Simulation summary

crystal; space group; case; functional; remark; result; experimental value
InKCl₃; R3; -; WC; -; V/N 31.1 Å³/atom; -
BP; P4₂/mnm; -; BLYP; -; V/N 12.8 Å³/atom; BP (F-43m): volume = 11.77 Å³/atom (diffraction)
In₂Tl₃Cl₂Br₃; Cm; -; PET-MAD-S 1.6 (machine-learned potential); -; V/N 35.1 Å³/atom; -
YAu2Al2; I4/mmm; -; HSE06; -; theoretical bandgap 0.00 eV; -
Ca₂SrSSe₂; Immm; -; r2SCAN; -; "lowest ω_opt(Γ) (< 0 if imaginary) 110.3 cm⁻¹; ⟨ε∞⟩ 4.807; long-wavelength refractive index n∞ averaged over polarisation directions 2.193"; -
AlAg₂; I4/mmm; -; vdW-DF3-opt2; -; theoretical bandgap 0.00 eV; -
C49 HfSi₂; -; +1.5% biaxial strain in the (010) plane; M06-SX; -; density of electronic states g(E) within roughly 0.2 eV on either side of the Fermi level 0.203 states/eV per atom; -
CdNa₂Br₄; Cmmm; -; r2SCAN+D4; -; V/N 28.7 Å³/atom; -
Cs₃SeO₄F; P-43m; -; PBEsol+D4; -; heat of formation -1.76 eV/atom; -
Ga₄ZnP₄S; R3m; +0.5% biaxial strain in the (11-20) plane; r2SCAN; -; "cell length a 3.860 Å; lattice parameter c 47.42 Å; crystal density 4.089 g/cm³; mean NN distance 2.342 Å; distance from sulfur to the closest atom in its first coordination shell 2.322 Å; maximum distance from S to its first-shell neighbors 2.399 Å"; -
TaPtGe; P21/m; on the lattice of VPtGe; r2SCAN; -; density of electronic states g(E) within roughly 0.2 eV on either side of the Fermi level 0.317 states/eV per atom; -
Pt₄I₃Br₅; P1; -; MGGAC; doubtful; hole conductivity effective mass (directional harmonic mean) 2.228 m_0; -
Zn₄HgS₂Te₃; R3m; -; MACE-MPA-0 (machine-learned potential); without LO-TO splitting; highest Γ-point phonon frequency 286 cm⁻¹; -
Ta3W2Co; P4/mmm; on the lattice of Ta3W2Mo; HSE06; -; lowest ω_opt(Γ) (< 0 if imaginary) 61.89 cm⁻¹; -
CdMgO₂; I-42d; -; PBEsol; -; me* 0.23 m_0; -
CaSrBa₂O₄; P2/m; -; PBEsol; -; V/N 17.8 Å³/atom; -